{"compound": "DyNpPo4", "space_group": "No. 44", "method": "r2SCAN+rVV10", "mean Bader basin volume (Dy) [Å³]": 18.6, "mean Bader basin volume (Np) [Å³]": 23.6, "mean Bader basin volume (Po) [Å³]": 39.5}
{"compound": "Ga3Hf4Mn", "space_group": "No. 25", "method": "DFT-r2SCAN", "net moment [μB/atom]": 0.0}
{"compound": "C8H4N8Tl2", "space_group": "No. 15", "method": "r2SCAN+rVV10", "energy of formation [eV/atom]": 0.1}
{"compound": "Ag2AuS4Si", "space_group": "No. 121", "method": "DFT-r2SCAN", "mean Bader basin volume (Ag) [Å³]": 21.2, "mean Bader basin volume (Au) [Å³]": 24.5, "mean Bader basin volume (Si) [Å³]": 5.9, "mean Bader basin volume (S) [Å³]": 24.9}
{"compound": "AgBr6TeTl", "space_group": "No. 149", "method": "DFT-HSE06", "calculated band gap [eV]": 2.3}
{"compound": "Ti10CoAs5", "space_group": "I422", "method": "DFT-r2SCAN", "mean Bader basin volume (Ti) [Å³]": 11.6, "mean Bader basin volume (Co) [Å³]": 17.5, "mean Bader basin volume (As) [Å³]": 22.5}
{"compound": "NiPt3", "space_group": "No. 166", "method": "DFT-r2SCAN", "site moments (Ni) [μB]": 1.12}
{"compound": "F7Tl3V2", "space_group": "No. 139", "method": "r2SCAN+U", "nearest neighbours (V–F) [Å]": 2.06, "nearest neighbours (Tl–F) [Å]": 2.80}
{"compound": "IrRhZr", "space_group": "No. 194", "method": "DFT-r2SCAN", "reflectance (450 nm) [%]": 57, "reflectance (550 nm) [%]": 52, "reflectance (633 nm) [%]": 52, "reflectance (650 nm) [%]": 52}
{"compound": "Co3Ge", "space_group": "No. 63", "method": "DFT-r2SCAN", "energy of formation [eV/atom]": 0.0}
{"compound": "Ca2RhZn3", "space_group": "No. 166", "method": "DFT-r2SCAN", "field gradient Vzz (Ca) [×10²¹ V/m²]": 1.21, "field gradient's asymmetry (Ca)": 0.00, "quadrupole coupling size (Ca) [MHz]": 1.19, "highest NQR line (Ca) [MHz]": 0.256, "field gradient Vzz (Rh) [×10²¹ V/m²]": -2.81, "field gradient's asymmetry (Rh)": 0.00}
{"compound": "Au4Ga3Y2Zn", "space_group": "No. 115", "method": "DFT-r2SCAN", "absorption of a small sphere in water (400 to 700 nm) [μm²/μm³]": 24, "absorption of a small sphere in water (700 to 1350 nm) [μm²/μm³]": 5.3}
{"compound": "Al3PdY", "space_group": "No. 11", "method": "DFT-r2SCAN", "nearest neighbours (Pd–Al) [Å]": 2.46, "nearest neighbours (Y–Al) [Å]": 3.08}
{"compound": "cerium triformate", "space_group": "No. 160", "method": "r2SCAN+U", "gap slope with pressure [meV/GPa]": -11.6, "calculated gap slope with log volume [eV]": 0.90, "calculated least direct gap slope with log volume [eV]": 0.62, "log moment slope with log volume": 0.01, "hydrostatic bulk modulus [GPa]": 78.0}
{"compound": "Bi2GaIn8", "space_group": "No. 71", "method": "DFT-r2SCAN", "volume [Å³/atom]": 28}
{"compound": "AlCl5Pb", "space_group": "No. 15", "method": "r2SCAN+rVV10", "electron mass (along c) [m_e]": 0.40, "electron mass (along b) [m_e]": 2.5, "electron mass (normal to the bc plane) [m_e]": 3.1}
{"compound": "InIrO8Sc2", "space_group": "No. 65", "method": "DFT-r2SCAN", "mean Bader charge (Sc) [e]": 2.13, "mean Bader charge (In) [e]": 2.00, "mean Bader charge (Ir) [e]": 2.48, "mean Bader charge (O) [e]": -1.09}
{"compound": "MnRbS4Tl2", "space_group": "No. 121", "method": "r2SCAN+rVV10", "nearest neighbours (Mn–S) [Å]": 2.25, "nearest neighbours (Tl–S) [Å]": 2.80, "nearest neighbours (Rb–S) [Å]": 3.23}
{"compound": "B-type lutetium sesquioxide", "measured": "Lu2O3 (Ia-3): band gap 5.79 eV (optical spectra)", "method": "DFT-HSE06", "calculated band gap [eV]": 5.7}
{"compound": "K2SbF5", "space_group": "P21/c", "method": "DFT-r2SCAN", "distance to the next valence band [eV]": 0.00}
{"compound": "monocalcium silicate", "space_group": "No. 14", "measured": "CaSiO3 (P-1): volume 12.56 Å³/atom (diffraction)", "method": "DFT-r2SCAN", "volume [Å³/atom]": 12}
{"compound": "IrSn2Ti6", "space_group": "No. 189", "method": "DFT-r2SCAN", "mean Bader charge (Ti) [e]": 1.05, "mean Bader charge (Ir) [e]": -2.80, "mean Bader charge (Sn) [e]": -1.75}
{"compound": "gadolinium titanate", "space_group": "No. 12", "measured": "Gd2Ti2O7 (cubic pyrochlore, Fd-3m): band gap 3.5 eV", "method": "DFT-HSE06", "calculated band gap [eV]": 5.6}
{"compound": "C3CsN3Se3", "space_group": "No. 15", "method": "r2SCAN+rVV10", "electrons per atom (filled shells, Cs 5p)": 6.0, "band centre from the valence band top (filled shells, Cs 5p) [eV]": -6.78, "electrons per atom (filled shells, C 2p)": 2.2, "band centre from the valence band top (filled shells, C 2p) [eV]": -4.01, "electrons per atom (filled shells, N 2p)": 3.6, "band centre from the valence band top (filled shells, N 2p) [eV]": -3.49}